Within PET-MAD-S 1.6 (machine-learned potential), InAl3P3As in Cm is found to have a volume per atom of 22.4 Å³/atom.
monoclinic Co1 Fe1 Ni1 in C2/m was studied in MACE-MPA-0 (machine-learned potential), where its volume per atom equals 11.3 Å³/atom.
Within DFT-PBEsol, rhombohedral ordered Ge₀.₅Sn₀.₅TiO₄ in R3m is found to have a volume per atom of 24.5 Å³/atom.
trigonal Ge1 Hf1 O8 Ti2 in P3 was studied in PBEsol+U, where its volume per atom equals 24.7 Å³/atom.
luzonite-type In₀.₂₅Ga₀.₇₅N was studied in DFT (r2SCAN), where its volume per atom equals 12.3 Å³/atom.
Ga6AsSb5 in Cm was studied in PET-OMat-S (machine-learned potential), where its volume per atom equals 28.9 Å³/atom.
Within PET-MAD-S 1.6 (machine-learned potential), orthorhombic Pb1 Sr1 in Cmcm is found to have a volume per atom of 36.8 Å³/atom. As measured, it has a volume of 35.66 Å³/atom (diffraction).
CdCl2 in R-3m was studied in CHGNet 0.3.0+D3(BJ) (machine-learned potential), where its volume per atom equals 25.9 Å³/atom. Measurements on CdCl2 (R-3m) find a volume of 24.94 Å³/atom (diffraction).